L10 AlTi, Mn_Al, 1 in every 16 substituted | BLYP | density of states within about 0.4 eV of the Fermi energy 0.869 states/eV per atom
Br6Rb2Zr (Fm-3m), (111)-oriented surface, 18.4 Å thick film | HISS (remark: doubtful: it includes the strain energy of another functional's geometry) | γ_surf 0.05 J/m2
MgPtSc (P31m), Ag_Mg, 1 in every 9 substituted | r²SCAN | energy of substitution 0.55 eV
Co6FeMnNi6 (P-6) | MEAM (force field) | polycrystalline shear modulus in the Voigt-Reuss-Hill approximation 85.19 GPa | Hill-averaged Young's modulus 222.8 GPa | highest Gamma-point phonon wavenumber of the calculated cell 295.7 cm⁻¹ | energy relative to the composition-weighted average of FeCo3Ni3 and MnCo3Ni3 in their P63/m forms -0.032 meV/atom | VRH Poisson's ratio 0.308 | longitudinal sound speed in the polycrystalline material 5.949 km/s
CsSnS3, (110) film, about 7 Å thick, with O for the outermost S | HISS | electron affinity χ 2.18 eV
B2GdRu2 (Fddd), (001)-oriented surface, 4.9 Å thick film | GGA-PBEsol | mean distance to the closest neighbouring atom 2.106 Å | film thickness (nucleus to nucleus) 4.080 Å | closest atom–atom distance 1.952 Å
ordered Sn0.4Ge0.6 (C2/m), Sb_Ge (site 2 of 3), 1 in every 18 substituted | GGA-PBEsol | length of lattice vector a 7.466 Å | b-axis lattice constant 4.309 Å | lattice parameter c 17.61 Å | mean dopant–neighbour distance over the 4 closest atoms 2.723 Å | ΔV/V (per-atom volumes) 1.968 %
CLiNS (Pnma) | HSE | length of lattice vector a 12.57 Å | b-axis lattice constant 3.709 Å | lattice parameter c 5.299 Å | mass per unit volume 1.748 g/cc | mean distance to the closest neighbouring atom 1.505 Å | closest atom–atom distance 1.174 Å; vs expt.: a = 12.151, b = 3.736 Å (single crystal, single-crystal X-ray diffraction, on the paper's own axes)
ordered Mg0.2Hg0.8O (I4/m) | MACE-MPA-0 (machine-learned potential) | ΔH_f -0.76 eV/atom
Ni4Sn2Sr (I4/mcm) | HSE (remark: doubtful: it includes the strain energy of another functional's geometry) | ΔH_f -0.32 eV/atom
Cu2GaY2 (Cmmm) | HSE | theoretical bandgap energy 0.00 eV
AlGa2InSb4 (P-4m2), neutral V_Ga, 32-atom supercell, elemental reference states | GGA-PBEsol | formation enthalpy 1.99 eV
BaBiCu (I41md), (110)-oriented surface, 10.0 Å thick film | HISS (remark: doubtful: it includes the strain energy of another functional's geometry) | γ_surf 0.50 J/m2
La2Al2Ge (Cmcm), (100) surface, 6.1 Å film | GGA-PBEsol (remark: doubtful: the cells may differ in a second way, such as a distortion that only some of them made, so their differences needn't come from the stated change) | density of states within about 0.2 eV of the Fermi energy 0.697 states/eV per atom
HfSc2Zn6Zr3 (I4mm) | r²SCAN | density of states within about 0.4 eV of the Fermi energy 0.651 states/eV per atom | energy relative to the composition-weighted average of ScZr2Zn3 and ScHf2Zn3 in their P4/mmm forms -0.174 meV/atom
Li2RbSbSe4 (I-42m) | r²SCAN | length of lattice vector a 7.150 Å | lattice parameter c 8.977 Å